Calculated properties

C1 Ga2 Zr6 (space group P2_1/c, monoclinic), (001) slab by r²SCAN => surface energy 1.9 J/m²
Ba1 La1 Pd2 (space group Pmn2_1, orthorhombic) by r²SCAN => density 7.22 g/cm³, energy above competing phases 16 meV/atom, cohesive energy 4.25 eV/atom, states at Fermi level 0.78 per eV per atom
Bi3 O6 Y1 (space group P-1, triclinic) by r2SCAN+U => calculated band gap 1.9 eV
CaCoSi2 (space group R-3m), (10-17) surface by r²SCAN => surface energy 1.2 J/m²
CaSn2As2 (space group R-3m) by HSE => calculated band gap 0.0 eV
scrutinyite (PbO2) by r²SCAN => volume 14 Å³ per atom [measured: volume = 13.49 Å³/atom (diffraction)]
CsMg5H11 (space group P21) by r2SCAN+rVV10 => formation energy -0.3 eV per atom
Sr5GaO2 (space group Cmmm), (010) surface by r²SCAN => work function 2.2 eV